Q: What does SevenNet-l3i5 (machine-learned potential) give for MoNi$_2$Si$_2$ in I4/mmm?
A: The c$_{11}$ is 182.5 GPa, the c$_{12}$ is 291.5 GPa, the c$_{13}$ is 204.3 GPa, the c$_{33}$ is 366.4 GPa and the c$_{44}$ is 27.26 GPa.

Q: What does r²SCAN+D3(BJ) give for ICl$_3$ in P$\bar{1}$?
A: The theoretical band gap is 1.8 eV.

Task: estimate the HSE06 result for KTaO$_3$ in R$\bar{3}$.
Answer: theoretical minimum direct band gap 6.251 eV, shear modulus (VRH average) 36.18 GPa, E$_{VRH}$ 94.41 GPa, energy relative to the Pm$\bar{3}$m phase 20.21 meV per atom, isotropic Poisson ratio (VRH) 0.305 and longitudinal wave speed c$_L$ in a polycrystal 4.717 km/s
As measured, KTaO3 (Pm-3m) has a smallest direct gap of 4.35 eV (single crystal, spectroscopic ellipsometry), a shear modulus of 124 GPa, a Young's modulus of 316 GPa and a Poisson's ratio of 0.27.

Q: What does PBEsol give for RbNa$_2$P in Pmmn?
A: The volume is 29 Å^3/atom.

Q: What does r²SCAN+D3(BJ)-ATM give for Rh$_3$Cu$_2$Ag$_2$ in I4mm?
A: The total magnetic moment per atom is 0.1 μ_B/atom.

Q: What does PBEsol give for Zn$_2$AuAl in P4/mmm?
A: The formation energy from the elements is -0.1 eV per atom.

Q: What does GW (G0W0@PBE) give for CaSO$_4$ in I4$_1$/a?
A: The theoretical band gap is 9.2 eV.

Q: What does PBEsol give for AuHg$_2$InS$_4$ in Pmn2$_1$?
A: The harmonic mean of the directional hole effective masses is 1.387 m_0.